Computed values

Ti2Ir3CuSi4 (space group P-4m2, #115)
functional: HSEsol
volume: 14.3 Å³/atom

In5AlSb6 (space group C222)
functional: PET-MAD-S 1.6 (machine-learned potential)
energy of formation: -0.24 eV/atom

Zr4RuSi4 (space group C2/m, #12)
functional: PET-OMat-S (machine-learned potential)
remark: without LO-TO splitting
top optical phonon: 409 cm-1

CO2-V
functional: Hartree-Fock
shear modulus (Hill average): 168.8 GPa
Young's modulus (Hill average): 390.2 GPa
elastic constant C11: 408.1 GPa
elastic constant C12: -33.09 GPa
elastic constant C13: 149.1 GPa
measured: CO2 (solid, Pa-3): Young's modulus 13.12 GPa (80 K)

MgCdZnSe3 (space group P63mc, #186), at 3 GPa
functional: GLLB-SC
hole mass (harmonic mean over directions): 0.533 m_e

InTaP2O8 (space group C2/m, #12)
functional: WC
remark: doubtful
mean electron mass: 1.15 m_e

MgGeO3 (space group Pbca), -1.5% biaxial strain in the (001) plane
functional: HSE06
calculated band gap: 5.11 eV
measured: unstrained MgGeO3 (Pbca): optical gap 5.68 eV (polycrystal, 295 K, diffuse reflectance)

Sr3SnSe (space group Pm-3m)
functional: HSE06
calculated smallest direct gap: 0.343 eV

TiWNiAl5 (space group P2, #3), +3% uniaxial strain along [010], other dimensions held
functional: EAM (force field)
remark: doubtful: it relaxed to a cell whose proportions differ from the given one's by over 8%
energy relative to the unstrained cell: 5.864 meV/atom
uniaxial stress, positive in tension: 3.460 GPa

Ga7P2As3Sb2 (space group Cm, #8), at 1 GPa
functional: r2SCAN
onset of strong absorption (10 per μm): 2.130 eV
reflectance at 589 nm: 38.36 %
refractive index at 589 nm: 4.207
extinction coefficient at 589 nm: 0.434
refractive index at 193 nm: 1.222
extinction coefficient at 193 nm: 2.682

GaAlSe2 (space group P-6m2, #187), -1% biaxial strain in the (0001) plane
functional: r2SCAN+D3(BJ)
calculated band gap: 1.52 eV

Cd3Zn2Se4Te (space group Imm2, #44)
functional: HSE06
mean electron mass: 0.11 m_e